r2SCAN gives Al2InP3 (P3m1) a calculated electronic band gap of 1.72 eV.
PBEsol predicts that the (0 1 0) surface plane of C3HfNbTa (Imm2) (6.7 Å thick film) has a calculated electronic band gap of 0.00 eV.
rev-vdW-DF2 predicts that a sheet of SnBiSbTe4 (R3m) (1 layer) has a calculated electronic band gap of 0.69 eV.
HSE06@PBE predicts that a two-dimensional crystal of O3PbSn2 (P21/m) (1-layer-thick film) has a calculated electronic band gap of 3.57 eV.
PBE0@PBE gives the (0 1 0) surface plane of O5Ta2 (Pmmn) (19.7 Å thick film) a calculated electronic band gap of 3.52 eV. As measured, bulk O5Ta2 (phase not stated) has a band gap of 3.9 eV.
PW91 gives the (1 1 1) surface plane of L12 MnPt3 (11.2 Å thick film) a calculated electronic band gap of 0.00 eV.
r2SCAN gives AlBN2 (Amm2) a calculated electronic band gap of 3.44 eV.
HSE06 gives ordered Si0.5Sn0.5 (Imm2) a calculated electronic band gap of 0.40 eV.
r2SCAN gives the (1 1 0) surface plane of ordered Hf0.5Zr0.5C (P4/mmm) (4.7 Å thick film) a calculated electronic band gap of 0.00 eV.
PBE predicts that monoclinic NaOH (P21/m) has a calculated electronic band gap of 3.08 eV.
RPBE predicts that PSbSr (P4/nmm) has a calculated electronic band gap of 0.00 eV.
LDA predicts that the (1 0 0) surface plane of AgCuZr4 (C2/m) (22.7 Å thick film) has a calculated electronic band gap of 0.00 eV.
PBE gives the (0 1 0) surface plane of ordered Ga0.4Al0.6As0.4Sb0.6 (Cm) (6.4 Å thick film) a calculated electronic band gap of 0.20 eV.
HSE06@PBE predicts that the (11-20) surface of Cd2MgSeTe2 (P3m1) (9.1 Å film) has a calculated electronic band gap of 2.24 eV.
HSE03 gives the (1 1 0) surface plane of ordered PbS0.5Se0.5 (P4/mmm) (8.9 Å thick film) a calculated electronic band gap of 1.01 eV. Experimentally, bulk PbS0.5Se0.5 (alloy, Fm-3m) has a band gap of 0.33 eV (300 K).
HSE06@PBE predicts that Cl2Zn (Pna21) has a calculated electronic band gap of 5.62 eV.
rev-vdW-DF2 gives 3R-MoS2 (R3m) a calculated electronic band gap of 0.73 eV.
PBE predicts that the (0 1 0) surface plane of ordered LiGa0.5Al0.5O2 (C2/m) (4.3 Å thick film) has a calculated electronic band gap of 2.03 eV.
PBEsol gives a film, in (110) orientation, of CTa (around 9 angstroms thick, outermost tantalum swapped out for hafnium) a calculated electronic band gap of 0.00 eV.
PBE predicts that K4P2Zn (R-3m) has a calculated electronic band gap of 0.95 eV.
HSE06@PBE predicts that ordered Mg0.5Cd0.5Sn0.5Ge0.5O3 (R3) has a calculated electronic band gap of 3.18 eV.
PBE gives the (10-10) surface plane of NiAs-type CrTe (3.6 Å thick film) a calculated electronic band gap of 0.00 eV. In the lab, bulk CrTe (B8_1 (NiAs type), P63/mmc) shows a band gap of 0 eV (metallic, no gap).
PBE gives the (11-20) surface plane of C2TaTi (R-3m) (6.2 Å thick film) a calculated electronic band gap of 0.00 eV.
vdW-DF-cx predicts that the (1 1 0) surface plane of ordered Ta0.5Nb0.5N (Cmc21) (12.3 Å thick film) has a calculated electronic band gap of 0.00 eV.